DFT results

Compound & Symmetry & System & Method & Remark & Result & experimental value \\
\hline
ordered ZnS0.5Te0.5 & P-4m2 & - & PET-OMAD-S (machine-learned potential) & - & volume 23.4 Å³/atom & - \\
HfSnS3(010) slab & Pnma & 7.4 Å thick film & LDA & - & calculated band gap 1.51 eV & - \\
In3AlSc2N6 & C2/m & - & GGA-PBE & - & hole mass (harmonic mean over directions) 0.483 m_e & - \\
HfSiO4 & P63mc & - & TPSS & doubtful: it includes the strain energy of another functional's geometry & formation energy -3.12 eV/atom & HfSiO4 (I41/amd): formation enthalpy = -2050 kJ/mol (powder, 298 K, drop solution calorimetry) \\
NbWMoS6 & Cm & sheet, 1 layer & PBE+D3(BJ) & - & formation energy -0.95 eV/atom & - \\
ZnCd2S2Se(010) slab & Imm2 & 4.1 Å thick film & PW91 & - & calculated band gap 2.03 eV & - \\
hexagonal yttrium oxide & P-3m1 & neutral missing oxygen atom (V_{O}) (4-fold site), biaxially strained by +1% in the (0001) plane, supercell of 30 atoms, oxygen-rich & GGA-PBE & - & formation energy 6.44 eV & - \\
TaSnSe4 & P-3m1 & Bi substituting for Ta, 1 in 4 & r²SCAN+rVV10 & - & density of states within about 0.4 eV of the Fermi level 0.210 states/eV per atom & - \\
Al2FeF9 & P-3m1 & - & r²SCAN & - & largest spin moment on one atom 4.322 μB & - \\
ordered W0.5Mo0.5Se2 & C2/m & 2D slab, 1-layer slab & PBE+D3(BJ) & - & calculated band gap 1.52 eV & W0.5Mo0.5Se2 (monolayer, P63/mmc): optical gap = 1.63 eV (monolayer, 12 K, photoluminescence) \\
niobium disulfide & P6_3/mmc & 2D slab, 5 ML & PBE+D3(BJ) & - & mean distance to the nearest neighbour 2.467 Å; height between the outermost atoms 26.31 Å; mean spacing of the layers 5.790 Å & - \\
AlRbGeO4 & P6_3 & - & MACE-MPA-0 (machine-learned potential) & - & elastic constant C44 29.70 GPa; Poisson's ratio (Hill average) 0.256; longitudinal speed of sound in a polycrystal 5.383 km/s; transverse speed of sound in a polycrystal 3.081 km/s; elastic Debye temperature 398.6 K & - \\
MoWC(001) slab & P2_12_12 & 18.1 Å thick film & r²SCAN & - & work function 4.34 eV & - \\
ZrBaO2(11-20) slab & R3m & 7.5 Å thick film & MACE-MPA-0 (machine-learned potential) & - & surface energy 0.04 J/m2 & - \\
RhCo4Ni2 & R3m & - & SevenNet-l3i5 (machine-learned potential) & without LO-TO splitting & highest zone-center phonon frequency 350 cm-1 & - \\
ZnCd3S2Se2 & P3m1 & - & GGA-PBE & - & lattice constant a 4.203 Å; lattice constant c 13.80 Å & - \\
ordered TiSi0.5Ge0.5 & Pmmm & gallium-for-germanium substitution (Ga_{Ge}), at a (100) biaxial strain of -1.2% (ordered structure's axes), site fraction 1/8 & GGA-PBE & - & density of states within about 0.4 eV of the Fermi level 0.662 states/eV per atom & - \\
Ge2N2O & Cm & neutral N vacancy, 30-atom cell, from the pure elements & GGA-PBE & - & formation energy 2.51 eV & - \\
GaAlSe3 & Cm & (010) surface, 7.6 Å film & vdW-DF & doubtful: it includes the strain energy of another functional's geometry & surface energy 0.31 J/m2 & - \\
SnSiGe2O8 & Imm2 & - & GGA-PBEsol & - & volume 9.7 Å³/atom & - \\
InGa2N3 & R3 & - & revPBE & - & calculated widest gap near the Fermi level 0.771 eV; calculated gap between filled and empty levels 0.771 eV & - \\
As4Sb4Se5STe6 & P-1 & - & PBE+D3(BJ) & - & density 6.149 g/cm³; mean distance to the nearest neighbour 2.750 Å; lattice constant a 8.046 Å; lattice constant b 8.066 Å; lattice constant c 9.774 Å; mean distance from S to its 3 nearest neighbours 2.829 Å & - \\
Sn4Se5S3 & - & sheet & PBE0@PBE & - & calculated band gap 2.18 eV & - \\
chalcopyrite cadmium germanium arsenide & - & - & GGA-PBEsol & - & lattice constant a 5.940 Å; lattice constant c 11.33 Å; density 5.564 g/cm³; mean distance to the nearest neighbour 2.494 Å; shortest distance between two atoms 2.451 Å & a = 5.943 Å, density = 5.6 g/cm³ (crystalline state) \\